hcp Os | PBEsol | a: 2.731 Å | c lattice constant: 4.305 Å | theoretical density: 22.71 g/cm^3 | avg. NN distance r_NN: 2.668 Å; vs measured: a = 2.734, c = 4.32 Å (powder X-ray diffraction), density 22.5 g/cm³ (hexagonal)
monoclinic Ge2Sb2S2Te3 (Cm, #8), at 6 GPa | r2SCAN (remark: doubtful) | avg. NN distance r_NN: 2.637 Å | shortest Sb–X distance (X in the first shell): 2.533 Å
Hf3S5Te, freestanding sheet | PBE | CBM depth below vacuum: 4.92 eV
trigonal W2Mo (P-3m1, #164), +1.5% biaxial strain in the (0001) plane, other dimensions held | PBEsol | lowest Γ-point phonon frequency excluding acoustic modes (imaginary reported as negative): 151.9 cm⁻¹
orthorhombic MgZn6O7 (Imm2, #44) | rigid-ion Morse (force field) | VRH shear modulus G: 36.78 GPa | polycrystalline Young's modulus (Hill): 101.8 GPa | isotropic Poisson ratio (VRH): 0.384 | speed of sound (longitudinal, polycrystalline): 6.051 km/s | v_t (polycrystal): 2.622 km/s | θ_D^el: 388.2 K
orthorhombic In5GaSbBi5 (Pmm2, #25) | revPBE+D3(BJ) (remark: doubtful: it includes the strain energy of another functional's geometry) | ΔH_f: 0.00 eV per atom
Sn4S5Se3 (Cm) | PBEsol | effective mass of electrons: 0.36 m₀
tetragonal ordered Sn0.75Si0.25 (P-4m2, #115), +1.6% uniaxial strain along [110] | WC | cell volume per atom: 31.0 Å³/atom
CdAl2HfO6 (P-3m1), +1.5% biaxial strain in the (0001) plane | r2SCAN | calculated minimum direct band gap: 2.338 eV
trigonal SbBP2 (P3m1, #156) | PBE+D3(BJ) | cell volume per atom: 16.6 Å³/atom
tetragonal LuSi2NbO8 (I-4m2, #119), -3% biaxial strain in the (001) plane | PBEsol | cell volume per atom: 10.3 Å³/atom
CdPbO2, sheet | PBEsol | ionisation energy: 3.96 eV
Cr3NiO6 (R3), on the lattice of Ti3NiO6 | LDA (remark: doubtful) | magnetic moment per atom: 0.86 Bohr magnetons per atom
hexagonal Cu6Ir3Pt (P-6m2, #187) | SevenNet-0 (machine-learned potential) | cell volume per atom: 13.5 Å³/atom
rhombohedral ZrTaCSi (R3m, #160), at 3 GPa | PBE | calculated energy gap: 0.00 eV
monoclinic Sr2PdZnSi6 (Cm, #8), at 10 GPa | PBE | a: 10.49 Å | length of lattice vector b: 4.253 Å | c lattice constant: 8.422 Å | theoretical density: 4.965 g/cm^3 | avg. NN distance r_NN: 2.547 Å | shortest Si–X distance (X in the first shell): 2.390 Å
2H-SiC, -2.25% uniaxial strain along [11-20] | WC | effective mass of electrons: 0.35 m₀; vs measured: unstrained SiC (alpha, wurtzite, P63mc): electron mass 0.6 m_e (300 K)
tetragonal Hf2AgCd (P4mm, #99) | SCAN | ΔH_f: -0.14 eV per atom
orthorhombic In6P5As (C222, #21), -1.2% biaxial strain in the (001) plane | SevenNet-0 (machine-learned potential) | cell volume per atom: 26.4 Å³/atom
orthorhombic CoNi2Si6 (Immm, #71), +2% uniaxial strain along [010], other dimensions held | PET-MAD-S 1.6 (machine-learned potential) | total energy per atom referenced to zero strain: 3.489 meV atom⁻¹ | uniaxial stress (+ tensile, − compressive): 4.181 GPa
orthorhombic Sc3YAl2N6 (Pmm2, #25) | r2SCAN (remark: doubtful) | effective mass of electrons: 0.34 m₀
hexagonal HfN (P63/mmc, #194) | PBE | cell volume per atom: 11.7 Å³/atom; vs measured: HfN (Fm-3m): volume 11.53 Å³/atom (diffraction)
rhombohedral TaVMoC2 (R3m, #160), +3% uniaxial strain along [1-100] | r2SCAN | cell volume per atom: 11.6 Å³/atom
orthorhombic HfZr2SiO8 (Pmm2, #25) | PBE | orientationally averaged effective hole mass (harmonic average): 1.478 m₀
LaSc3N4 (I4/mmm) | PBEsol | cell volume per atom: 13.1 Å³/atom
trigonal K2NaCl3 (P-3m1, #164), +2.4% biaxial strain in the (0001) plane, other dimensions held | PBE (remark: without LO-TO splitting) | highest-frequency Γ mode without LO–TO splitting: 185 cm⁻¹
wurtzite AlN (P63mc) | PBEsol | lowest Γ-point phonon frequency excluding acoustic modes (imaginary reported as negative): 235.7 cm⁻¹ | average high-frequency dielectric constant: 4.564; vs measured: electronic permittivity 4.6
cubic Fe3NiC (Pm-3m, #221) | r2SCAN | calculated energy gap: 0.00 eV
hexagonal WSi2 (P6222) | HSE06 | calculated energy gap: 0.46 eV; vs measured: WSi2 (hexagonal, P6222): band gap 0.4 eV (film, thermal gap from intrinsic region above 800 K, metastable phase, sheet resistivity vs temperature)
Ga5P2As2Sb (R3m) | PBE | cell volume per atom: 23.7 Å³/atom
trigonal LiAuB2C2 (P-3m1, #164) | r2SCAN | density of states N(E) averaged over approximately E_F ± 0.2 eV: 0.243 states/eV per atom | C11: 438.6 GPa | C12: 197.9 GPa | C13: 8.08 GPa | C33: 35.27 GPa | C44: -2.49 GPa
monoclinic RhCoIr2 (C2/m, #12) | PBE (remark: not the ground state) | density of states N(E) averaged over approximately E_F ± 0.2 eV: 1.132 states/eV per atom | average electron speed at the Fermi level: 3.982 10⁵ m/s | spin polarization near E_F: -9.46 % | largest on-site spin moment: 1.522 μB